Calculated properties

| crystal | space group | system | experimental value | method | computed band gap [eV] |
|---|---|---|---|---|---|
| HPbOI | #12 | - | - | evGW@r²SCAN | 3.60 |
| LuSeH | #187 | - | - | HISS | 2.59 |
| Na$_2$PtSe$_2$ | #36 | -1.2% strain applied along the [010] axis | - | evGW@r²SCAN | 2.29 |
| ordered Ga$_{0.75}$Al$_{0.25}$Sb | #38 | +1.2% strain applied along the [001] axis | - | r²SCAN | 0.50 |
| Lu$_3$TlC | #221 | constrained to the La$_3$TlC lattice | - | DFT-LDA | 0.00 |
| Mg$_2$LaAg | #216 | - | - | HSEsol | 0.00 |
| Ag$_2$SbOF$_5$ | #44 | - | - | GW (G0W0 from r²SCAN) | 4.50 |
| LuCoIrGe2 | I-4m2 | +1.5% biaxial strain in the (001) plane | - | rev-vdW-DF2 | 0.00 |
| InGaS$_3$ | #36 | ε$_{biax}$ = +1.5% in the (010) plane, all other strains zero | unstrained InGaS3 (P61): band gap = 2.73 eV (imaging spectroscopic ellipsometry) | HSE12+SOC | 2.91 |
| ordered Sn$_{0.5}$Si$_{0.5}$O$_2$ | #31 | - | - | DD-RSH-CAM | 5.70 |
| MgZr3N | Pm-3m | - | - | HSE | 0.00 |
| zinc-blende AlAs | F-43m | -1% biaxial strain in the (111) plane | unstrained AlAs (cubic, F-43m): band gap = 2.16 eV (indirect) | DSH | 2.25 |
| CdSiBr$_6$ | #148 | - | - | SG4 | 1.25 |
| NbPd2Pt | I4/mmm | - | - | r²SCAN | 0.00 |
| Y2SiMoO8 | I-4 | +1.2% biaxial strain in the (001) plane | - | r²SCAN+D3(BJ)-ATM | 2.65 |
| In2SSeTe | P2_1/m | lattice parameters set to Sb2SSeTe values | - | evGW0@r²SCAN | 1.00 |